DFT results

B3LYP run on corundum-type V2O3 (R-3c) finished: calculated least direct gap = 2.37 eV; vs measured: V2O3 (monoclinic, C2/c): optical gap = 0.66 eV (low-temperature insulating phase)
LDA run on chalcopyrite GaCuTe2 finished: lattice constant a = 5.920 Å, lattice constant c = 11.827 Å; vs measured: a = 6.013, c = 11.93 Å (chalcopyrite, 298 K)
HSE06 run on spinel Sn3N4 (Fd-3m) finished: calculated band gap = 1.77 eV; vs measured: band gap = 1.55 eV (γ, spinel)
B3LYP run on rock-salt SrS (Fm-3m), geometry from r2SCAN plus rVV10 nonlocal correlation finished: calculated least direct gap = 4.43 eV; vs measured: smallest direct gap = 4.83 eV (NaCl structure, 2 K, at X)
HSE06+D3 run on BiTl2P2S7 (C2/c) (remark: D3 may have made this false) finished: calculated least direct gap = 2.90 eV
r2SCAN run on Ni3P (I-4) finished: cohesive energy = 4.76 eV per atom
r2SCAN run on AlI3 (P2_1/c) finished: volume = 45.4 Å³/atom; vs measured: volume = 41.17 Å³/atom (diffraction)
vdW-DF3-opt2 run on cubic CeO2 finished: lattice constant a = 5.436 Å; vs measured: a = 5.411 Å (fluorite, powder, after six TPR/OSC redox cycles, XRD)